Simulation summary

orthorhombic Ge3 Ti2 in Cmce by r²SCAN => enthalpy of formation -0.4 eV per atom
orthorhombic P1 Pr2 Si1 in Cmcm by r²SCAN => enthalpy of formation -1.3 eV per atom
monoclinic lanthanum cobaltite in C2/c by r2SCANh => enthalpy of formation -2.6 eV per atom [measured: LaCoO3 (R-3c): formation enthalpy -1232 kJ/mol (powder, 298.15 K, acid solution calorimetry)]
quaternary Heusler MnCoNiSn in F-43m by r²SCAN => enthalpy of formation -0.2 eV per atom
orthorhombic P2 Th1 in Pnma by r²SCAN => enthalpy of formation -1.2 eV per atom
orthorhombic B1 Na2 O3 Rb1 in Pmmn by r²SCAN => enthalpy of formation -2.1 eV per atom
tetragonal Li6 O4 Zn1 in P42/nmc by r²SCAN => enthalpy of formation -1.9 eV per atom
rhombohedral Ag3 Na3 Sb2 in R-3m by r2SCAN+rVV10 => enthalpy of formation -0.3 eV per atom
orthorhombic Bi1 Se4 Y6 in Cmcm by r²SCAN => enthalpy of formation -1.7 eV per atom
orthorhombic Al2 B2 Fe3 in Cmmm, spin polarisation off by r²SCAN => enthalpy of formation -0.2 eV per atom
Fe2Co3Ge in P-3m1 by r²SCAN => enthalpy of formation -0.2 eV per atom
rhombohedral Fe9 Ga1 in R-3m by r²SCAN => enthalpy of formation -0.1 eV per atom